Calculated properties

In experiments on TlClO4 (Pnma), the bulk modulus is 18 GPa.
Task: estimate the r2SCAN result for orthorhombic thallous perchlorate (space group Pnma, no. 62).
Answer: gap slope with pressure 10.5 meV/GPa, calculated gap slope with log volume -0.22 eV, calculated least direct gap slope with log volume -1.53 eV and hydrostatic bulk modulus 20.8 GPa

Q: What does r2SCAN give for AgCrTiS4 (space group P2/m)?
A: The gap slope with pressure is -42.4 meV/GPa, the calculated gap slope with log volume is 2.56 eV, the calculated least direct gap slope with log volume is 2.56 eV, the log moment slope with log volume is 0.18 and the hydrostatic bulk modulus is 60.4 GPa.

Measurements on BaV2O6 (C222) find a bulk modulus of 50 GPa (powder X-ray diffraction in a diamond anvil cell below 4 GPa).
Q: What does r2SCAN give for BaV2O6 (space group P21/c)?
A: The gap slope with pressure is 21.6 meV/GPa, the calculated gap slope with log volume is -1.37 eV, the calculated least direct gap slope with log volume is -1.37 eV and the hydrostatic bulk modulus is 63.3 GPa.

Q: What does r2SCAN give for Lu2MoO6 (space group C2/c)?
A: The gap slope with pressure is -29.2 meV/GPa, the calculated gap slope with log volume is 3.99 eV, the calculated least direct gap slope with log volume is 4.04 eV and the hydrostatic bulk modulus is 137 GPa.

Q: What does r2SCAN+rVV10 give for monoclinic MgCdSe2 (space group Cm, no. 8)?
A: The gap slope with pressure is 60.8 meV/GPa, the calculated gap slope with log volume is -3.17 eV, the calculated least direct gap slope with log volume is -3.17 eV and the hydrostatic bulk modulus is 52.2 GPa.

Task: estimate the r2SCAN+U result for triclinic MgCoGe2O6 (space group P-1, no. 2).
Answer: gap slope with pressure -5.1 meV/GPa, calculated gap slope with log volume 0.65 eV, calculated least direct gap slope with log volume 0.28 eV, log moment slope with log volume 0.01 and hydrostatic bulk modulus 129 GPa

Task: estimate the r2SCAN result for rhombohedral Li3SrMnN3 (space group R-3, no. 148).
Answer: gap slope with pressure -9.5 meV/GPa, calculated gap slope with log volume 0.82 eV, calculated least direct gap slope with log volume 0.60 eV, log moment slope with log volume 0.77 and hydrostatic bulk modulus 86.4 GPa

Task: estimate the r2SCAN result for rhombohedral Ag6SbAsS6 (space group R3, no. 146).
Answer: gap slope with pressure -106 meV/GPa, calculated gap slope with log volume 3.22 eV, calculated least direct gap slope with log volume 2.88 eV and hydrostatic bulk modulus 30.3 GPa

Q: What does r2SCAN+U give for triclinic FeVO4·H2O (space group P-1, no. 2)?
A: The gap slope with pressure is 6.8 meV/GPa, the calculated gap slope with log volume is -0.41 eV, the calculated least direct gap slope with log volume is -0.18 eV, the log moment slope with log volume is 0.03 and the hydrostatic bulk modulus is 59.7 GPa.

Q: What does r2SCAN+rVV10 give for trigonal Cd5TeS4 (space group P3m1, no. 156)?
A: The gap slope with pressure is 0.8 meV/GPa, the calculated gap slope with log volume is -0.04 eV, the calculated least direct gap slope with log volume is -0.04 eV and the hydrostatic bulk modulus is 57.1 GPa.

Task: estimate the r2SCAN+U result for monoclinic CeMoO4Br (space group Pc, no. 7).
Answer: gap slope with pressure -79.4 meV/GPa, calculated gap slope with log volume 5.62 eV, calculated least direct gap slope with log volume 5.39 eV, log moment slope with log volume 0.01 and hydrostatic bulk modulus 70.8 GPa

Q: What does r2SCAN+U give for monoclinic Mg2MnNb2O8 (space group C2/c, no. 15)?
A: The gap slope with pressure is -39.3 meV/GPa, the calculated gap slope with log volume is 5.56 eV, the calculated least direct gap slope with log volume is 5.54 eV, the log moment slope with log volume is 0.12 and the hydrostatic bulk modulus is 141 GPa.

Task: estimate the r2SCAN+U result for rhombohedral VWF6 (space group R-3, no. 148).
Answer: gap slope with pressure -47.6 meV/GPa, calculated gap slope with log volume 1.10 eV, calculated least direct gap slope with log volume 1.28 eV, log moment slope with log volume 0.00 and hydrostatic bulk modulus 23.1 GPa

Task: estimate the r2SCAN+U result for Ba3Cr2WO9 (space group P63/mmc).
Answer: gap slope with pressure -21.6 meV/GPa, calculated gap slope with log volume 3.04 eV, calculated least direct gap slope with log volume 2.90 eV, log moment slope with log volume 0.26 and hydrostatic bulk modulus 140 GPa

Q: What does r2SCAN+rVV10 give for MgAl2Te4 (space group I-4)?
A: The gap slope with pressure is -72.3 meV/GPa, the calculated gap slope with log volume is 2.30 eV and the hydrostatic bulk modulus is 31.8 GPa.

Task: estimate the r2SCAN+U result for tetragonal CrGeVO6 (space group P4_2nm, no. 102).
Answer: gap slope with pressure -9.8 meV/GPa, calculated gap slope with log volume 2.25 eV, calculated least direct gap slope with log volume 2.25 eV, log moment slope with log volume 0.29 and hydrostatic bulk modulus 229 GPa

Q: What does r2SCAN+U give for monoclinic CuCo(SO4)2 (space group P2_1/c, no. 14)?
A: The gap slope with pressure is 2.2 meV/GPa, the calculated gap slope with log volume is -0.14 eV, the calculated least direct gap slope with log volume is -0.45 eV, the log moment slope with log volume is 0.05 and the hydrostatic bulk modulus is 61.2 GPa.

Q: What does r2SCAN give for rhombohedral YWN3 (space group R3c, no. 161)?
A: The gap slope with pressure is -4.8 meV/GPa, the calculated gap slope with log volume is 0.82 eV and the hydrostatic bulk modulus is 170 GPa.

Q: What does r2SCAN give for layered perovskite strontium pyroniobate (space group Cmc2_1, no. 36)?
A: The gap slope with pressure is 7.8 meV/GPa, the calculated gap slope with log volume is -0.78 eV and the hydrostatic bulk modulus is 99.5 GPa.

Q: What does r2SCAN give for HgZn(AsO4)(OH) (space group Pnma)?
A: The gap slope with pressure is -15.4 meV/GPa, the calculated gap slope with log volume is 1.04 eV, the calculated least direct gap slope with log volume is 1.04 eV and the hydrostatic bulk modulus is 67.4 GPa.

Q: What does r2SCAN give for tetragonal Cu4HfSe4 (space group I-42m, no. 121)?
A: The gap slope with pressure is 36.9 meV/GPa, the calculated gap slope with log volume is -2.45 eV, the calculated least direct gap slope with log volume is -2.45 eV and the hydrostatic bulk modulus is 66.3 GPa.

Q: What does r2SCAN give for tetragonal AgZn2AlO4 (space group I-42m, no. 121)?
A: The gap slope with pressure is 10.3 meV/GPa, the calculated gap slope with log volume is -1.41 eV, the calculated least direct gap slope with log volume is -2.28 eV and the hydrostatic bulk modulus is 137 GPa.

Task: estimate the r2SCAN+U result for β-ferrous molybdate (space group C2/m, no. 12).
Answer: gap slope with pressure -47.8 meV/GPa, calculated gap slope with log volume 4.55 eV, calculated least direct gap slope with log volume 4.55 eV, log moment slope with log volume 0.04 and hydrostatic bulk modulus 95.3 GPa

Q: What does r2SCAN+rVV10 give for monoclinic Ca2Sb2S5 (space group P2_1/c, no. 14)?
A: The gap slope with pressure is -102 meV/GPa, the calculated gap slope with log volume is 3.88 eV, the calculated least direct gap slope with log volume is 3.90 eV and the hydrostatic bulk modulus is 37.9 GPa.